Simulation summary

compound & space group & case & functional & remark & maximum atom-resolved spin moment [μ_B] & observed \\
\hline
tetragonal lanthanum vanadate & No. 141 & calcium replacing lanthanum ($\mathrm{Ca_{La}}$), 1 out of 6 & hybrid DFT (HSE06) & doubtful: the cells may be in different spin or electronic states, so their differences needn't come from the stated change & 0.126 & - \\
Ba2YOsO6 & Fm-3m & - & DFT (PBEsol) & not the ground state; doubtful: differences from other cells or methods may come from unequal k-meshes, smearings or other settings & 1.139 & ordered moment = 1.65 μB (cubic ordered double perovskite, for Os, 3.5 K, magnetic neutron powder diffraction) \\
UNCl (uranium nitride chloride) & No. 129 & - & hybrid DFT (HSE06) & - & 1.939 & - \\
HCoOCl & No. 186 & - & PBEsol+U & - & 2.711 & - \\
V$_{4}$MgCaO$_{10}$ & No. 38 & - & DFT (r2SCAN) & - & 0.786 & - \\
orthorhombic gadolinium trifluoride & - & - & N12 & - & 6.787 & - \\
MnRb$_{2}$Br$_{4}$ & No. 139 & - & DFT (PBEsol) & - & 4.355 & - \\
(001)-oriented CrInO$_{3}$ surface & No. 62 & 7.7 Å thick layer & HLE17 & not the ground state & 3.019 & - \\
Pb2FeBiO6 & C2/m & (010) surface, 5.7 Å film & hybrid DFT (HSE06) & not the ground state & 2.408 & - \\
AlCrF$_{6}$ & No. 148 & - & DFT (r2SCAN) & - & 2.554 & - \\
MnCuSrSe$_{3}$ & No. 63 & - & hybrid DFT (HSE06) & - & 4.417 & - \\
FeCaBaN$_{2}$ & No. 12 & - & HISS & not the ground state & 2.577 & - \\
(110)-oriented Al$_{2}$Co$_{3}$Mo surface & No. 123 & 3.9 Å thick layer & DFT (r2SCAN) & doubtful & 1.485 & - \\
KAt (potassium astatide) & No. 225 & neutral hydrogen interstitial ($\mathrm{H_{i}}$), supercell of 32 atoms & PBEsol+SOC & doubtful: differences from other cells or methods may come from unequal k-meshes, smearings or other settings & 0.260 & - \\
Ba5Cr5O14 & P-3m1 & - & optB88-vdW+U & not the ground state & 2.804 & ordered moment = 1.4 μB (5-layer polytype, for Cr, 5 K, neutron powder diffraction) \\
(001)-oriented α-gadolinium sesquisulfide surface & - & 7.5 Å thick layer & HSE12 & - & 7.016 & - \\